{"compound": "In2GaS3", "space_group": "Immm", "system": "+0.75% biaxial strain in the (001) plane", "method": "PBE", "cell volume per atom [A^3/atom]": 22}
{"compound": "Ga5Bi", "space_group": "R-3m", "method": "PBE", "near-Fermi-level density of states (DOS, window half-width ≈ 0.2 eV) [states/eV per atom]": 0.421}
{"compound": "gamma-CuTi-type AgZr", "method": "optB88-vdW", "calculated band gap [eV]": 0.0}
{"compound": "Ni3PdSi4", "space_group": "Pm, monoclinic", "method": "SevenNet-l3i5 (machine-learned potential)", "lowest optical phonon frequency at Γ (imaginary shown as negative) [cm^-1]": 104.6}
{"compound": "MgSeTe2Zn2", "space_group": "P3m1, trigonal", "method": "HSE06", "calculated minimum direct energy gap [eV]": 1.468}
{"compound": "6H-silicon carbide", "system": "initially P63mc, polymorph 1", "method": "PET-OMat-S (machine-learned potential)", "cell volume per atom [A^3/atom]": 10, "lab value": "volume 10.36 Å³/atom (6-layer polytype, diffraction)"}
{"compound": "Sc2Ge2Se5", "system": "sheet", "method": "PBE", "ionization potential [eV]": 5.7}
{"compound": "wurtzite magnesium oxide", "space_group": "P63mc, hexagonal", "system": "constrained to the ZnO lattice", "method": "PBEsol", "lowest optical phonon frequency at Γ (imaginary shown as negative) [cm^-1]": 167.8}
{"compound": "ordered BaZr0.5Ti0.5O3", "space_group": "Pmm2, orthorhombic", "method": "PBE", "cell volume per atom [A^3/atom]": 14}
{"compound": "Sn2Ge3Te5", "space_group": "C2/m", "method": "MACE-MPA-0 (machine-learned potential)", "Hill-averaged shear modulus GH [GPa]": 25.49, "modulus of elasticity (Hill average) [GPa]": 63.86}
{"compound": "N4Ta3W3", "space_group": "P4mm, tetragonal", "system": "uniaxial [110] strain of +1%", "method": "MACE-MPA-0 (machine-learned potential)", "E(ε) − E(0) [meV per atom]": 1.558, "σ_uniaxial (tensile > 0) [GPa]": 4.262}
{"compound": "ordered Mg0.5Zn0.5O", "space_group": "P3m1, trigonal", "system": "under biaxial strain of +3% in the (11-20) plane, other dimensions fixed", "method": "HSE06@PBE", "calculated minimum direct energy gap [eV]": 3.305, "lab value": "Mg0.5Zn0.5O (alloy, P63mc): band gap 4.5 eV (film)"}
{"compound": "cadmium metastannate", "space_group": "C2/m, monoclinic", "system": "-1% biaxial strain parallel to (010)", "method": "PBEsol", "d_max from Sn to its first coordination shell [angstrom]": 2.221, "(010) out-of-plane strain [%]": 0.682}
{"compound": "cubic RbCdF3", "space_group": "Pm-3m", "system": "+0.75% shear strain between [001] and [110]", "method": "HSE06@PBE", "calculated band gap [eV]": 5.1}
{"compound": "alpha-O4Sr2V", "space_group": "I4/mmm, tetragonal", "system": "under biaxial strain of +1.5% in the (110) plane, other dimensions fixed", "method": "SCAN", "net magnetization [μB/atom]": 0.1}
{"compound": "KMnO4S", "space_group": "Pnma, orthorhombic", "method": "r2SCAN", "net magnetization [μB/atom]": 0.0}
{"compound": "CoMn", "space_group": "P4/mmm, tetragonal", "method": "PBEsol", "net magnetization [μB/atom]": 0.0}
{"compound": "zinc blende aluminum phosphide", "system": "-0.5% biaxial strain parallel to (110)", "method": "PBEsol", "density [g/cc]": 2.366, "average nearest-neighbor distance [angstrom]": 2.361, "minimum distance from P to its nearest neighbors [angstrom]": 2.361, "d_max from P to its first coordination shell [angstrom]": 2.366, "(110) out-of-plane strain [%]": 0.338, "lab value": "unstrained AlP (cubic, F-43m): density 2.4 g/cm³ (300 K)"}
{"compound": "Al3Pt2", "space_group": "P63/mmc, hexagonal", "method": "PBE", "near-Fermi-level density of states (DOS, window half-width ≈ 0.2 eV) [states/eV per atom]": 0.440}
{"compound": "Al3AsSe3", "space_group": "R3m, rhombohedral", "method": "PBEsol", "formation energy per atom [eV per atom]": -0.1}
{"compound": "Fe3Si5SnZr3", "space_group": "Immm, orthorhombic", "method": "PBE", "largest on-site spin moment [μB]": 1.240}
{"compound": "α-Bi2O5Se", "method": "PET-OMAD-S+D3(BJ) (machine-learned potential)", "cell volume per atom [A^3/atom]": 15, "lab value": "volume 15.91 Å³/atom (293 K, diffraction)"}
{"compound": "LiNbO2", "space_group": "P63/mmc", "system": "+1% biaxial strain in the (0001) plane", "method": "PBE", "remark": "without LO-TO splitting", "maximum zone-center phonon frequency (no LO-TO splitting) [cm^-1]": 673}
{"compound": "Al4OsRu", "space_group": "C2/m, monoclinic", "system": "+1.2% shear deformation between [010] and [100]", "method": "PBEsol", "E(ε) − E(0) [meV per atom]": 1.122, "shear stress τ [GPa]": 2.171}
{"compound": "OS3Tl2Y2", "space_group": "Pm, monoclinic", "system": "+1% biaxial strain parallel to (001)", "method": "PBEsol", "d_max from Y to its first coordination shell [angstrom]": 2.249, "(001) out-of-plane strain [%]": -0.784}
{"compound": "InIr", "space_group": "Pm-3m, cubic", "method": "PET-OMat-S (machine-learned potential)", "cell volume per atom [A^3/atom]": 17}
{"compound": "HfTe2", "space_group": "P-3m1", "method": "PBE+D3(BJ)", "cell volume per atom [A^3/atom]": 29}
{"compound": "MoPdSi2", "space_group": "P21, monoclinic", "method": "HSE06", "calculated band gap [eV]": 0.0}
{"compound": "CoFe3Ni8", "space_group": "Pmmm, orthorhombic", "method": "MACE-MPA-0 (machine-learned potential)", "remark": "without LO-TO splitting", "maximum zone-center phonon frequency (no LO-TO splitting) [cm^-1]": 265}
{"compound": "lead iron tantalate", "space_group": "Fm-3m, cubic", "system": "+3% [111] uniaxial strain, lateral dimensions fixed", "method": "r2SCAN", "remark": "not the ground state", "average nearest-neighbor distance [angstrom]": 2.168, "minimum distance from Ta to its nearest neighbors [angstrom]": 1.997, "d_max from Ta to its first coordination shell [angstrom]": 1.997}
{"compound": "AuNi7", "space_group": "Fm-3m, cubic", "system": "constrained to the CuNi7 lattice", "method": "AM05", "net magnetization [μB/atom]": 0.5}
{"compound": "Al10NbW", "space_group": "P312, trigonal", "method": "revTPSS", "remark": "doubtful: it includes the strain energy of another functional's geometry", "formation energy per atom [eV per atom]": -0.2}